Task: estimate the rVV10 result for La$_{3}$Y$_{3}$Bi$_{3}$Te$_{2}$Se (Cm).
Answer: density of states within about 0.4 eV of the Fermi level 0.506 states/eV per atom

Task: estimate the PBEsol+DMFT result for HfTiSi$_{2}$O$_{8}$ (I$\bar{4}$m2) (on the lattice of HfSnSi2O8).
Answer: largest lasting moment of a d shell in the paramagnet 0.000 μB and largest instantaneous moment of a d shell 1.144 μB

Task: estimate the vdW-DF result for Ca$_{3}$Ir$_{2}$Au (P4/mmm) (remark: doubtful).
Answer: density of states within about 0.2 eV of the Fermi level 0.290 states/eV per atom

Q: What does r2SCAN meta-GGA give for CdSn (Pm-3m)?
A: The formation energy is 0.21 eV/atom.

Task: estimate the r2SCAN meta-GGA result for LuYRu$_{2}$Si$_{2}$ (P4mm).
Answer: formation energy -0.89 eV/atom

Task: estimate the PBEsol+DMFT result for W$_{5}$Nb$_{3}$ (Pm).
Answer: largest lasting moment of a d shell in the paramagnet 0.103 μB, largest instantaneous moment of a d shell 1.723 μB and mass enhancement of the quasiparticles 1.039

Q: What does HSEsol give for beta-gallia (-4.5% biaxial strain in the (001) plane, other dimensions held)?
A: The calculated smallest direct gap is 4.773 eV.
When unstrained Ga2O3 (β, C2/m) is measured, the smallest direct gap is 4.9 eV (ARPES).

Task: estimate the r2SCAN meta-GGA result for In$_{5}$P$_{3}$As$_{2}$ (R3m).
Answer: mean electron effective mass 0.04 m_e

Task: estimate the r2SCAN meta-GGA result for CsK$_{2}$TlCl$_{4}$ (P2/m) (+2.4% biaxial strain in the (001) plane).
Answer: longest distance from Tl to its first shell of neighbours 3.310 Å and strain normal to the (001) plane -2.920 %

Q: What does r2SCAN+D3(BJ) give for CuAuCdSiTe$_{4}$ (I$\bar{4}$)?
A: The volume is 28.8 Å³/atom.

Q: What does GGA-PBEsol give for EuGe2-type barium silicide (+2.4% uniaxial strain along [0001], other dimensions held) (remark: doubtful)?
A: The energy relative to the unstrained cell is 3.309 meV/atom.

Q: What does BEEF-vdW give for Zn3Si (Cmmm) (on the lattice of Cu3Si)?
A: The density of states within about 0.2 eV of the Fermi level is 0.295 states/eV per atom.

Task: estimate the HSE06 hybrid DFT result for Ca$_{4}$AsSbO (I4mm).
Answer: calculated band gap 1.83 eV

Q: What does SevenNet-0 (machine-learned potential) give for Sc$_{2}$SnAs (R$\bar{3}$m)?
A: The volume is 22.9 Å³/atom.

Q: What does optB86b-vdW give for tetraphosphorus triselenide (R$\bar{3}$m)?
A: The density of states within about 0.2 eV of the Fermi level is 0.116 states/eV per atom.

Q: What does HSE06 hybrid DFT give for AuPbAs (P3m1) (on the lattice of AuSnAs)?
A: The density of states within about 0.2 eV of the Fermi level is 0.388 states/eV per atom and the mean Fermi velocity is 11.13 10⁵ m/s.

Q: What does HSE06 hybrid DFT give for Cd$_{6}$SeS$_{3}$Te$_{2}$ (C2)?
A: The shortest distance from S to its first shell of neighbours is 2.572 Å and the longest distance from S to its first shell of neighbours is 2.591 Å.

Task: estimate the r2SCAN meta-GGA result for AlGa$_{3}$P$_{2}$Sb$_{2}$ (Pm).
Answer: mean electron effective mass 0.14 m_e

Q: What does HSE06 hybrid DFT give for AgNiZn$_{2}$ (P4/mmm)?
A: The density of states within about 0.2 eV of the Fermi level is 0.364 states/eV per atom and the mean Fermi velocity is 8.215 10⁵ m/s.

Task: estimate the r2SCAN meta-GGA result for SnSi4C (Imm2).
Answer: volume 18.5 Å³/atom

Q: What does DFT-LDA give for 3R-tantalum(IV) sulfide?
A: The density of states within about 0.2 eV of the Fermi level is 0.785 states/eV per atom and the mean Fermi velocity is 2.613 10⁵ m/s.

Task: estimate the TASK result for BaNiZnH$_{6}$ (P$\bar{6}$m2).
Answer: density of states within about 0.2 eV of the Fermi level 0.075 states/eV per atom

Q: What does r2SCAN meta-GGA give for corundum V2O3 (R-3c) (-2% biaxial strain in the (10-10) plane) (remark: doubtful)?
A: The volume is 9.9 Å³/atom.
When unstrained V2O3 (R-3c) is measured, the volume is 9.91 Å³/atom (diffraction).

Task: estimate the SevenNet-0 (machine-learned potential) result for Na$_{3}$LiSr$_{2}$O$_{4}$ (Cm).
Answer: transverse speed of sound in a polycrystal 3.241 km/s and elastic Debye temperature 432.2 K